Relaxed structures from a DFT study of GaAs (F-43m) with Hf on 1.56% of the Ga sites (3.4×10²⁰ cm⁻³); periodic array of neutral dopants, at the undoped r2SCAN lattice

They can include metastable forms, forms that only their symmetry keeps from distorting, and reference structures, such as a clean host or a free molecule. Many lattices were held, and may come from another functional.

A doped cell (64 As, 63 Ga and 1 Hf atoms, net moment 0.9 μB), relaxed in r2SCAN on the undoped crystal's lattice:
128
Lattice="0 11.336 11.336 11.336 0 11.336 11.336 11.336 0" pbc="T T T"
Hf 0 0 0
As 4.265 4.265 1.422
As 7.071 7.071 1.422
As 1.48 1.48 1.48
As 9.856 9.856 1.48
As 4.265 1.422 4.265
As 1.422 4.265 4.265
As 7.085 4.251 4.251
As 4.251 7.085 4.251
As 9.914 7.071 4.265
As 7.071 9.914 4.265
As 12.754 9.918 4.258
As 9.918 12.754 4.258
Ga 5.668 5.668 5.668
Ga 8.503 8.503 5.673
Ga 14.172 8.5 5.671
Ga 11.336 11.336 5.672
Ga 8.5 14.172 5.671
Ga 14.169 14.169 5.673
As 7.071 1.422 7.071
As 4.251 4.251 7.085
As 9.914 4.265 7.071
As 1.422 7.071 7.071
As 7.085 7.085 7.085
As 12.753 7.085 7.085
As 4.265 9.914 7.071
As 9.919 9.919 7.087
As 15.587 9.919 7.085
As 7.085 12.753 7.085
As 12.753 12.753 7.087
As 9.919 15.587 7.085
Ga 8.503 5.673 8.503
Ga 14.172 5.671 8.5
Ga 5.673 8.503 8.503
Ga 11.337 8.502 8.502
Ga 17.001 8.5 8.5
Ga 8.502 11.337 8.502
Ga 14.17 11.335 8.502
Ga 5.671 14.172 8.5
Ga 11.335 14.17 8.502
Ga 16.999 14.169 8.503
Ga 8.5 17.001 8.5
Ga 14.169 16.999 8.503
As 9.856 1.48 9.856
As 7.071 4.265 9.914
As 12.754 4.258 9.918
As 4.265 7.071 9.914
As 9.919 7.087 9.919
As 15.587 7.085 9.919
As 1.48 9.856 9.856
As 7.087 9.919 9.919
As 12.753 9.919 9.919
As 18.414 9.918 9.918
As 4.258 12.754 9.918
As 9.919 12.753 9.919
As 15.585 12.753 9.919
As 7.085 15.587 9.919
As 12.753 15.585 9.919
As 9.918 18.414 9.918
Ga 11.336 5.672 11.336
Ga 8.502 8.502 11.337
Ga 14.17 8.502 11.335
Ga 5.672 11.336 11.336
Ga 11.336 11.336 11.336
Ga 17 11.336 11.336
Ga 8.502 14.17 11.335
Ga 14.17 14.17 11.337
Ga 19.808 14.2 11.341
Ga 11.336 17 11.336
Ga 17.004 17.004 11.341
Ga 14.2 19.808 11.341
As 9.918 4.258 12.754
As 7.085 7.085 12.753
As 12.753 7.087 12.753
As 4.258 9.918 12.754
As 9.919 9.919 12.753
As 15.585 9.919 12.753
As 7.087 12.753 12.753
As 12.753 12.753 12.753
As 18.414 12.754 12.754
As 9.919 15.585 12.753
As 15.587 15.587 12.753
As 12.754 18.414 12.754
Ga 8.5 5.671 14.172
Ga 14.169 5.673 14.169
Ga 5.671 8.5 14.172
Ga 11.335 8.502 14.17
Ga 16.999 8.503 14.169
Ga 8.502 11.335 14.17
Ga 14.17 11.337 14.17
Ga 19.808 11.341 14.2
Ga 5.673 14.169 14.169
Ga 11.337 14.17 14.17
Ga 17.001 14.172 14.172
Ga 22.667 14.2 14.2
Ga 8.503 16.999 14.169
Ga 14.172 17.001 14.172
Ga 11.341 19.808 14.2
Ga 14.2 22.667 14.2
As 9.919 7.085 15.587
As 7.085 9.919 15.587
As 12.753 9.919 15.585
As 9.919 12.753 15.585
As 15.587 12.753 15.587
As 12.753 15.587 15.587
As 18.421 15.587 15.587
As 15.587 18.421 15.587
Ga 8.5 8.5 17.001
Ga 14.169 8.503 16.999
Ga 11.336 11.336 17
Ga 17.004 11.341 17.004
Ga 8.503 14.169 16.999
Ga 14.172 14.172 17.001
Ga 11.341 17.004 17.004
Ga 17.004 17.004 17.004
Ga 22.667 17.004 17.004
Ga 17.004 22.667 17.004
As 9.918 9.918 18.414
As 12.754 12.754 18.414
As 15.587 15.587 18.421
As 18.421 18.421 18.421
Ga 14.2 11.341 19.808
Ga 11.341 14.2 19.808
Ga 22.667 19.808 19.808
Ga 19.808 22.667 19.808
Ga 14.2 14.2 22.667
Ga 17.004 17.004 22.667
Ga 19.808 19.808 22.667
